| compound | symmetry | case | method | remark | result | lab value |
|---|---|---|---|---|---|---|
| C40 VSi2 | P6422 | - | PBEsol | - | crystallographic density Dx 4.77 g/cc; signed distance to the hull of all other phases (positive above) -208 meV/atom; total DOS at the Fermi energy 0.70 per eV per atom | density = 4.7 g/cm³ (hexagonal) |
| monoclinic scandium niobium vanadium oxide (Sc7NbV8O32) | No. 5 | - | HSE06 | - | calculated Eg 2.2 eV | - |
| LuY15Mo16O48 | Cm | - | r2SCAN+U | - | highest magnetic moment on any atom 1.67 Bohr magnetons; magnetic polarization J 0.00 T; energy gain of the FM state over the most stable alternative spin configuration -58 meV per magnetic atom | - |
| triclinic cadmium zinc platinum telluride (Cd8Zn3PtTe12) | No. 1 | - | r2SCANh | - | crystallographic density Dx 6.00 g/cc; signed distance to the hull of all other phases (positive above) 80 meV/atom | - |
| monoclinic InSeTe | No. 14 | - | HSE06 | - | calculated min. direct gap 1.52 eV | - |
| Ti3PtN | R-3c | (11-23) surface | r2SCAN | - | work function φ 4.2 eV | - |
| orthorhombic BaC2N4Zn | No. 61 | - | r2SCAN | - | average volume per atom 15 Å³ per atom | volume = 15.48 Å³/atom (293 K, diffraction) |
| monoclinic yttrium niobium carbide (Y2NbC2) | No. 15 | - | r2SCAN | - | net magnetic moment μ 0.0 Bohr magnetons per atom | - |
| rhombohedral chromium rhodium carbide (Cr2Rh2C) | No. 166 | (0001) facet | r2SCAN | - | work function φ 4.7 eV | - |
| monoclinic BaCClNS | No. 11 | - | r2SCAN | - | net magnetic moment μ 0.0 Bohr magnetons per atom | - |
| orthorhombic barium bismuth oxide (Ba3Bi2O) | No. 63 | - | r2SCAN+rVV10 | - | crystallographic density Dx 6.67 g/cc; signed distance to the hull of all other phases (positive above) 58 meV/atom; cohesion energy 4.09 eV atom⁻¹; total DOS at the Fermi energy 0.19 per eV per atom | - |
| ErTa3O9 | P21/m | - | HSE06 | 4f levels left out | calculated min. direct gap 4.29 eV; calculated E_gap with SO coupling 4.06 eV | - |
| hexagonal Au-Hg compound Au6Hg5 | No. 193 | (21-30) facet | r2SCAN | - | work function φ 4.7 eV | - |
| ThPt2Zn4 | P42/mnm | (201) surface | r2SCAN | - | surface energy σ 1.4 J/m2 | - |
| orthorhombic Cu2MgS4Si | No. 31 | - | r2SCAN | - | ΔEf -0.8 eV atom⁻¹ | - |
| monoclinic ordered AgAlTe1.5Se0.5 | No. 5 | face: (1 1 -1) | a search for surface states (r2SCAN+rVV10) | may differ on a face or cut of like energy | calculated total extent of surface states into the band gap 0.00 eV; calculated intrusion of filled surface bands into the bulk gap 0.00 eV; calculated extent of unoccupied surface states into the band gap 0.00 eV | - |